| Compound | Symmetry | Case | experiment | Functional | Remark | Result |
|---|---|---|---|---|---|---|
| TeSe2 | P-3 | - | - | r2SCAN+rVV10 | - | E_f 0.00 eV/atom |
| LaBi2Te4I | R3m | - | - | HSE06 with spin-orbit coupling | - | α_R (CBM, HSE06) 3.11 eV Å; overall weight of one spin axis in the CB-edge spin texture with the HSE06 hybrid functional 50 %; HSE06+SOC band gap indirectness (E_dir − E_g) 0.00 eV; overall uniaxial spin fraction at the valence band maximum in HSE06 50 %; ΔE_valley (VBM, HSE06) 0.000 meV |
| Cu9Zn2Si2 | I-43m | - | - | r2SCAN meta-GGA | - | imaginary part of the interband dielectric function averaged over 800–2500 nm 68.1; average 700–1350 nm optical absorption per particle volume for a small spherical nanoparticle in water 3.3 μm² per μm³; average 400–700 nm optical absorption per particle volume for a small spherical nanoparticle in water 15.7 μm² per μm³ |
| SrLaZrTaO4N2 | P21 | - | - | HSE06 hybrid DFT | without LO-TO splitting | highest optical phonon frequency at Γ 978 cm⁻¹ |
| Rb6In3As5 | Cmce | - | - | r2SCAN+rVV10 | - | average volume per atom 33.9 Å³/atom |
| Cd2In3 | I-43d | - | - | r2SCAN, from the optical spectrum | - | conduction-electron plasma energy 4.35 eV |
| Cs3WMoN5 | R3c | - | - | HSE06 hybrid DFT | - | E_f -0.44 eV/atom |
| Mo4Al3Ge5 | Pm | - | - | r2SCAN meta-GGA | - | E_f -0.09 eV/atom |
| RhCu3Be4 | Im-3m | (100) facet | - | r2SCAN meta-GGA | - | surface energy γ 2.18 J m-2 |
| wurtzite BeSe | P63mc | - | - | r2SCAN+rVV10 with the gap of HSE06, with independent particles | - | largest principal refractive index in the long-wavelength limit 2.38; E_0 (Wemple-DiDomenico model) 7.6 eV |
| LiCuF4 | C2/m | temperature: 300 | - | Boltzmann equation in PET-MAD, on a structure that the potential relaxed and DFT didn't | - | MLIP-BTE fraction of phonon thermal conductivity arising from intermode tunneling at 300 K 6.45 %; MLIP-BTE ratio of four-phonon to total scattering for heat-conducting modes at T = 300 K 18.7 %; phonon mean free path at which the normalized cumulative κ_L reaches 0.5 (BTE with an MLFF, T = 300 K) 7.6 nm; lattice contribution to the a-axis thermal conductivity at 300 K (MLFF + BTE) 2.50 W m⁻¹ K⁻¹; MLIP-based phonon thermal conductivity in the b direction at 300 K from Boltzmann transport theory 3.97 W m⁻¹ K⁻¹; lattice thermal conductivity along the c axis at 300 K (BTE, MLIP) 3.33 W m⁻¹ K⁻¹ |
| elpasolite Cs2NaBiF6 | - | - | volume 19.40 Å³/atom (diffraction) | r2SCAN meta-GGA | - | average volume per atom 19.2 Å³/atom |
| ScAl3O6 | Pbcn | - | - | r2SCAN meta-GGA | - | crystal density 3.36 g/cm3; energy relative to the most stable decomposition products 83 meV per atom; atomisation energy per atom 6.55 eV/atom |
| Ti4NbC3N2 | Immm | (001) facet | - | r2SCAN meta-GGA | - | surface energy γ 1.62 J m-2 |
| ZnGaGeN3 | Cm | - | - | DD-RSH-CAM with spin-orbit coupling | - | calculated energy by which the lowest direct gap exceeds the band gap with the DD-RSH-CAM functional 0.04 eV |
| MgBe3Se4 | I-42m | - | - | r2SCAN+rVV10 | - | E_f -1.02 eV/atom |
| LaLuTe2 | R-3m | - | - | r2SCAN+rVV10 | - | net magnetic moment μ 0.00 μB/atom |
| BaLaAlSiO6 | F-43m | - | - | HSE06 hybrid DFT | - | calculated lowest direct bandgap 5.72 eV |
| BaAg8 | Imm2 | (011) facet | - | r2SCAN meta-GGA | - | surface energy γ 0.76 J m-2 |
| cesium zinc trifluoride (CsZnF3) | P63/mmc | - | - | TASK | - | calculated band gap 6.68 eV |
| CsFe2Te2 | Cmmm | (111) surface | - | r2SCAN meta-GGA | - | surface energy γ 0.32 J m-2 |
| BaLa2Si2O8 | C2/c | - | - | HSE06 hybrid DFT | - | calculated band gap 5.34 eV |
| TaReSi4 | P4/mmm | - | - | r2SCAN meta-GGA | - | B_0 218 GPa |
| Ta2O3N | Pn-3m | - | - | DFT (PBEsol) | - | E_f -2.05 eV/atom |
| In2Ga2GeSiAs3P | Cm | donors: 10, acceptors: 10, bias: 0.3 | - | HSE06 with spin-orbit coupling | - | calculated excess of the smallest direct bandgap over the fundamental bandgap 0.00 eV; conduction-band density of states mass m_d* on the n-type side 0.19 m0 |
| Sr3WO6 | P21/c | - | - | r2SCAN meta-GGA | - | crystal density 6.11 g/cm3; energy relative to the most stable decomposition products 6 meV per atom; atomisation energy per atom 6.03 eV/atom |
| Mg7B10O2 | R-3m | - | - | r2SCAN meta-GGA | - | average volume per atom 9.5 Å³/atom |
| Tl2In4SnSe8 | P4 | - | - | a learned potential, harmonic, on a structure that the potential relaxed and DFT didn't | - | lowest zone-center optical phonon frequency (MLIP, imaginary shown as negative) 23 cm⁻¹; ω_max(Γ) (MLIP, no LO-TO splitting) 244 cm⁻¹; lowest vibrational wavenumber among modes that double the unit cell (machine-learned force field, negative when imaginary) 10 cm⁻¹; frequency of the most unstable phonon mode with a machine-learned interatomic potential (negative, or 0 if all modes are stable) 0 cm⁻¹; highest phonon frequency from a machine-learned interatomic potential 244 cm⁻¹; first moment of the normalised phonon DOS from a machine-learned potential 114 cm⁻¹ |
| Ag2Ti4O9 | P-3c1 | - | - | r2SCAN with the gap of HSE06, with independent particles | - | film k at 365 nm 0.00; real part of the film's complex refractive index at 365 nm 2.87 |
| layered lithium niobite | - | - | - | Boltzmann equation in r2SCAN | - | coherence fraction κ_C/(κ_P + κ_C) at 300 K from r2SCAN BTE calculations 1.00 %; ratio of κ_L in the most conductive direction to that in the least conductive at 300 K (Boltzmann transport, r²SCAN) 5.21; r2SCAN BTE phonon thermal conductivity κ_ph in the direction of poorest heat conduction at 300 K 5.34 W m⁻¹ K⁻¹; ⟨Γ/ω⟩ (phonon BTE, r2SCAN, 300 K) 1.50 %; mean phonon thermal conductivity at 300 K calculated with the r2SCAN functional 20.3 W m⁻¹ K⁻¹ |
| YGaTe2 | R-3m | - | - | HSE06+D3 | - | average volume per atom 29.1 Å³/atom |
| ordered Hg0.5Zn0.5Te | R3m | - | - | HSE06 hybrid DFT | - | E_f -0.43 eV/atom |